Computed values

beta-indium(II) selenide, substitutional Hf on the In site (Hf_{In}), 1 out of 16
functional: HSE06+D3(BJ)
computed width of the largest electronic gap close to E_F: 0.938 eV
computed HOMO-LUMO energy gap ΔE_HL: 0.000 eV
expt.: undoped InSe (P63/mmc): band gap 1.28 eV

MgCd₂Zn₃Se₆ (Cm, No. 8), substitutional Cl on the Se site (Cl_{Se}) (next to 3 Cd and 1 Zn), doped with 16.7% chlorine
functional: hybrid DFT (HSE06)
computed width of the largest electronic gap close to E_F: 1.330 eV
computed HOMO-LUMO energy gap ΔE_HL: 0.000 eV